Simulation summary

r2SCAN gives NaRaP in P-62m a shear modulus of 20 GPa and a Young's modulus of 51 GPa.
r2SCAN gives ReRu2Ir5 in P4/mmm a volume of 14.1 Å³ per atom.
r2SCAN predicts that ordered Sc0.75Ga0.25N in Pmn21, No. 31 has a calculated least direct gap of 0.81 eV.
r2SCAN+U predicts that VRuAlO5 in P2/c, No. 13 has a calculated band gap of 0.00 eV.
r2SCAN+U gives PdCu3O4 in Cmmm, No. 65 (remark: the magnetic order is undecided) a largest atomic moment of 0.67 μB, a magnetisation of 0.00 T and a lead of parallel spins over the best other order of -23 meV per magnetic atom.
r2SCAN predicts that GaCo4Mn4Ti7 in P-43m, No. 215 has a formation energy of -0.26 eV per atom.
r2SCAN gives NbRuGaO6 in P42nm, No. 102 a volume of 10.8 Å³ per atom.
r2SCAN gives Al2PrLaO6 in R32, No. 155 a bulk modulus of 204 GPa.
r2SCAN gives Y2Ba2S5 in Cmcm, No. 63 a magnetic moment of 0.00 μB per atom.
r2SCAN gives TiTa7Fe4Ir6Sn8 in Pmm2 a formation energy of -0.43 eV per atom.
r2SCAN gives a (10-11)-oriented surface of D019 Co3W in P63/mmc, No. 194 a surface energy of 3.15 J/m².
DD-r2SCANH with spin-orbit coupling gives AuCu3Cs4Te14Se2 in P1, No. 1 an excess of the least direct gap over the band gap by DD-r2SCANH of 0.05 eV.
r2SCAN+U predicts that Fe2LiRbO4 in P6322, No. 182 has a volume of 15.8 Å³ per atom.
r2SCAN predicts that Be3LiBO5 in Pmn21, No. 31 has a volume of 7.0 Å³ per atom.
r2SCAN predicts that Bi3AgRhTiCa in P4/nmm, No. 129 has a density of 8.90 g/cm³, an energy above competing phases of 180 meV/atom, a cohesive energy of 3.49 eV/atom and a states at Fermi level of 0.61 per eV per atom.
r2SCAN+U predicts that AlCoBeO4 in Pnma, No. 62 has a formation energy of -2.54 eV per atom.
PET-MAD, harmonic, on a structure that the potential relaxed and DFT didn't gives Ge2MoN4 in P63/mmc, No. 194 a lowest optical phonon at Γ (negative if imaginary) by a learned potential of 27 cm⁻¹, a highest phonon at Γ without the LO shift by a learned potential of 881 cm⁻¹, a lowest phonon among the waves that double the cell (negative if imaginary) by a learned potential of 18 cm⁻¹, a most imaginary phonon (negative, or 0 if there is none) by a learned potential of 0 cm⁻¹, a top of the phonon spectrum by a learned potential of 881 cm⁻¹ and a mean phonon frequency by a learned potential of 460 cm⁻¹.
r2SCAN predicts that TiGeO4 in P2/c, No. 13 has a magnetic moment of 0.00 μB per atom.
HSE06 predicts that CuPrO3 in R-3c, No. 167 has a volume of 11.3 Å³ per atom.
r2SCAN predicts that Ba3IrO6 in R-3 has a largest atomic moment of 1.17 μB, a magnetisation of 0.00 T and a lead of parallel spins over the best other order of -36.1 meV per magnetic atom.
r2SCAN predicts that MoMnC in Pmn21 has a shear modulus of 111 GPa and a Young's modulus of 281 GPa.
r2SCAN gives V3CP in Pnma, No. 62 a volume of 11.3 Å³ per atom.
r2SCAN gives RbCr3O8 in C2/m a largest atomic moment of 2.22 μB, a magnetisation of 0.00 T and a lead of parallel spins over the best other order of -13.1 meV per magnetic atom.
r2SCAN predicts that Fe2MnB2 in Cmmm, No. 65 has a formation energy of -0.26 eV per atom.
r2SCAN+U predicts that V13Ti11O54 in P-1, No. 2 has a density of 2.37 g/cm³ and an energy above competing phases of 74 meV/atom.
an optimally tuned hybrid (PBE-based) gives CuLuSrTe3 in Cmcm, No. 63 a tuned share of exact exchange at short range of 36.0 % and a spread of the Wannier function that it's tuned on of 3.05 Å².
r2SCAN+rVV10 predicts that Pd5As3 in I-43m, No. 217 has a volume of 17.1 Å³ per atom.
SCAN gives LiB2C5N in Pnma, No. 62 a density of 2.16 g/cm³.
Experimentally, TiBaO3 (P4mm) has a volume of 12.85 Å³/atom (diffraction). r2SCANh predicts that tetragonal TiBaO3 in P4mm, No. 99 has a volume of 12.9 Å³ per atom.
PBEsol predicts that YSc3O6 in R3 has a volume of 12.1 Å³ per atom.
r2SCAN+rVV10 gives monoclinic CoSb2 in P21/c (no spin) a volume of 19.8 Å³ per atom.
r2SCAN+rVV10 predicts that WMg2Se5 in P21/c, No. 14 has a volume of 22.8 Å³ per atom.